Task: estimate the DFT (PBE) result for Al2PSb [R3m] (-3% [0001] uniaxial strain).
Answer: volume per atom 24.8 Å³ per atom

Q: What does WC give for W2C [Pbcn]?
A: The volume per atom is 12.4 Å³ per atom.

Measurements on KNbO3 (P4mm) find a volume of 12.98 Å³/atom (diffraction).
Task: estimate the WC result for rhombohedral perovskite KNbO3.
Answer: volume per atom 12.9 Å³ per atom

Q: What does SCAN give for CuInCl4 [Cmmm] (at 6 GPa)?
A: The volume per atom is 20.4 Å³ per atom.

Q: What does PBEsol+D3(BJ) give for GaAlAsSb [P3m1]?
A: The volume per atom is 25.0 Å³ per atom.

In experiments on LiGaS2 (Pna21), the volume is 20.01 Å³/atom (diffraction).
Q: What does r2SCAN meta-GGA give for LiGaS2 [Amm2]?
A: The volume per atom is 19.2 Å³ per atom.

Q: What does DFT (PBEsol) give for PtNi3 [R-3m] (FM)?
A: The volume per atom is 11.9 Å³ per atom.

Q: What does PBE+D3(BJ) give for SnGe2Si3N8 [Pm]?
A: The volume per atom is 12.0 Å³ per atom.

Task: estimate the PET-OMat-S (machine-learned potential) result for MnCoSb2As2 [Pm] (under 12 GPa).
Answer: volume per atom 16.6 Å³ per atom

Q: What does optB86b-vdW give for GeSi2 [C2/m] (+1.2% [100] uniaxial strain)?
A: The volume per atom is 21.5 Å³ per atom.

Task: estimate the PET-OMat-S+D3(BJ) (machine-learned potential) result for TiVO3 [R3c] ((11-20) biaxial strain, ε = -0.8%).
Answer: volume per atom 10.6 Å³ per atom

Task: estimate the DFT (PBEsol) result for Pb3CdSSe3 [R3m] ((0001) biaxial strain, ε = +2%).
Answer: volume per atom 26.6 Å³ per atom

Task: estimate the DFT (PBEsol) result for RuRhAl2 [Pm].
Answer: volume per atom 13.1 Å³ per atom

In the lab, ZnSiO3 (C2/c) shows a volume of 11.05 Å³/atom (diffraction).
Q: What does PBEsol+U give for ZnSiO3 [Imm2] (initial space group Imm2)?
A: The volume per atom is 8.5 Å³ per atom.

Task: estimate the DFT (PBE) result for Ta2SiGe [Immm].
Answer: volume per atom 16.4 Å³ per atom

In the lab, unstrained La2TiO5 (Pnma) shows a volume of 15.47 Å³/atom (diffraction).
Q: What does PET-MAD-S 1.6 (machine-learned potential) give for orthorhombic La2TiO5 ((001) biaxial strain, ε = -1%)?
A: The volume per atom is 15.4 Å³ per atom.

Q: What does DFT (PBEsol) give for NiGe2 [Cmce] ((001) biaxial strain, ε = -2%)?
A: The volume per atom is 14.3 Å³ per atom.

Task: estimate the DFT (PBE) result for SmLa2Ni2Sb7 [Cmmm].
Answer: volume per atom 25.6 Å³ per atom

Experiment gives Sr3Ru2O7 (I4/mmm) a volume of 12.96 Å³/atom (diffraction).
Task: estimate the PET-OMat-S (machine-learned potential) result for Sr3Ru2O7 [I4/mmm].
Answer: volume per atom 13.4 Å³ per atom

Q: What does PW91 give for AgAsO2 [C2] (+1.5% [001] uniaxial strain)?
A: The volume per atom is 17.6 Å³ per atom.

Experimentally, unstrained BaTiO3 (Amm2) has a volume of 12.85 Å³/atom (diffraction).
Q: What does MACE-MPA-0 (machine-learned potential) give for BaTiO3 [Amm2] (+3.6% biaxial strain in the (001) plane)?
A: The volume per atom is 14.3 Å³ per atom.

Measurements on unstrained Co9S8 (Fm-3m) find a volume of 14.39 Å³/atom (diffraction).
Task: estimate the r2SCAN meta-GGA result for Co9S8 [Fm-3m] (-3% uniaxial strain along [001]).
Answer: volume per atom 13.3 Å³ per atom

Task: estimate the GFN1-xTB (tight binding) result for GaAl2As3 [P3m1] ((11-20) biaxial strain, ε = -1%).
Answer: volume per atom 22.2 Å³ per atom

Experimentally, unstrained GaAsO4 (P3121) has a volume of 13.63 Å³/atom (293 K, diffraction).
Task: estimate the DFT (PBE) result for alpha-GaAsO4 ((11-20) biaxial strain, ε = -3%).
Answer: volume per atom 14.2 Å³ per atom

Q: What does PET-OMAD-S (machine-learned potential) give for In3Ga2AlAs6 [Cm]?
A: The volume per atom is 25.4 Å³ per atom.

Task: estimate the DFT (PBE) result for Ag2CuGe [P3m1] (under 5 GPa).
Answer: volume per atom 15.8 Å³ per atom

Task: estimate the PBE+U result for V4Mn2Ni3O18 [P-1].
Answer: volume per atom 11.3 Å³ per atom

Q: What does PET-OMat-S (machine-learned potential) give for Lu2RhCoC2 [Pmmm] ((100) biaxial strain, ε = -0.75%)?
A: The volume per atom is 14.7 Å³ per atom.

In the lab, unstrained Li2W2O7 (P-1) shows a volume of 12.26 Å³/atom (diffraction).
Task: estimate the DFT (PBEsol) result for Li2W2O7 [P-1] (+2% biaxial strain in the (001) plane).
Answer: volume per atom 12.6 Å³ per atom

Task: estimate the PET-OMAD-S (machine-learned potential) result for Ru2CuAl6 [C2/m] (under 5 GPa).
Answer: volume per atom 13.3 Å³ per atom

Q: What does DFT (PBEsol) give for MnTa2W2Cr [C2/m]?
A: The volume per atom is 15.1 Å³ per atom.

Q: What does GFN1-xTB (tight binding) give for InGa2Al3P6 [Cm] (-1.6% [001] uniaxial strain)?
A: The volume per atom is 22.3 Å³ per atom.